gamma-lead tetragermanate, +2.4% uniaxial strain along [100]; HSEsol; calculated smallest direct gap: 5.286 eV
C28H24N2O4S4 [P-1], at 1 GPa; HSE06+D3(BJ); calculated smallest direct gap: 1.828 eV
Cs2LiInCl6 [Fm-3m]; evGW@r2SCAN; calculated smallest direct gap: 6.308 eV
Be2Cd3S4Te [R3m]; HSE; calculated smallest direct gap: 1.797 eV; hole mass (harmonic mean over directions): 0.402 m_e
C6HCl2N3O6 [C2], at 1.5 GPa; GW (G0W0@r2SCAN); calculated smallest direct gap: 5.222 eV
In4GaP4Sb [Imm2]; r2SCAN+rVV10; calculated smallest direct gap: 0.423 eV
tetragonal SrHfO3 [I4/mcm], +1.5% uniaxial strain along [110], other dimensions held; HSE; calculated smallest direct gap: 5.607 eV; energy relative to the unstrained cell: 2.672 meV/atom; uniaxial stress, positive in tension: 4.463 GPa; vs experimental value: SrHfO3 (Pnma): band gap = 6.1 eV (film, spectroscopic ellipsometry)
Pb3SnSe2Te2 [P4/mmm], +1.5% uniaxial strain along [110]; BLYP; calculated smallest direct gap: 0.264 eV